First-principles data

Crystal & Space group & Case & Method & Remark & Result & measured \\
\hline
KScZr2O6 & I-42m & - & DFT (PBEsol) & - & volume 12.7 Å³ per atom & - \\
Zr2PtNi & P4/mmm & - & DFT (PBEsol) & - & lowest optical phonon at the zone centre (negative if imaginary) 75.33 cm⁻¹ & - \\
VSnSe4 & - & atomically thin sheet, uniaxially strained by -2% along a shortest lattice vector & DFT (PBEsol) & - & magnetic moment 0.00 μB per atom & - \\
Ru & Fm-3m & - & DFT (PBE) & doubtful & density 12.14 g/cm³ & Ru (hcp, P63/mmc): density = 12.2 g/cm³ (293 K) \\
GaAs (gallium arsenide) & - & ε_biax = -2% in the (001) plane & DFT (PBEsol) & - & volume 22.7 Å³ per atom & unstrained GaAs (F-43m): volume = 22.59 Å³/atom (diffraction) \\
NiRh2Al5 & Pmm2 & - & PET-OMat-S (machine-learned potential) & without LO-TO splitting & highest zone-center phonon 406 cm⁻¹ & - \\
RuIrCo & Imm2 & -2.4% [001] uniaxial strain & DFT (PBE) & - & magnetic moment 0.27 μB per atom & - \\
D022 tantalum trialuminide & - & +2% axial strain along [001] at fixed cross-section & DFT (PBE) & - & mean distance to the nearest neighbour 2.730 Å; shortest distance from Al to its first shell of neighbours 2.730 Å; longest distance from Al to its first shell of neighbours 2.917 Å & - \\
GeSb2Te4 (GST124) & - & atomically thin sheet & PW91 & without LO-TO splitting & highest zone-center phonon 166 cm⁻¹ & - \\
titanium dioxide(B) & C2/m & - & GFN1-xTB (tight binding) & doubtful & hole mass (harmonic mean over directions) 3.035 m_e & TiO2 (anatase, I41/amd): hole mass = 0.8 m_e \\
SnBi & I-4m2 & +2.4% biaxial strain in the (100) plane & r2SCAN meta-GGA & without LO-TO splitting & highest zone-center phonon 84 cm⁻¹ & - \\
SiSSe & P3m1 & - & r2SCAN+D3(BJ)-ATM & without LO-TO splitting & highest zone-center phonon 524 cm⁻¹ & - \\
CoNiSi4 & R-3m & +3% uniaxial strain along [0001] & DFT (PBEsol) & - & lattice constant a 3.741 Å; lattice constant c 19.03 Å; density 4.966 g/cm³; mean distance to the nearest neighbour 2.307 Å; shortest distance from Ni to its first shell of neighbours 2.326 Å; longest distance from Ni to its first shell of neighbours 2.387 Å & - \\
ordered InP0.5Sb0.5 & P3m1 & ε_biax = +0.5% in the (0001) plane & DFT-LDA & - & volume 29.3 Å³ per atom & - \\
ordered GeSe0.5Te0.5 & P4/mmm & at p = 2 GPa & r2SCAN meta-GGA & - & volume 23.7 Å³ per atom & - \\
La4BiSb & Cmmm & - & DFT (PBEsol) & - & density of states within about 0.4 eV of the Fermi level 1.163 states/eV per atom & - \\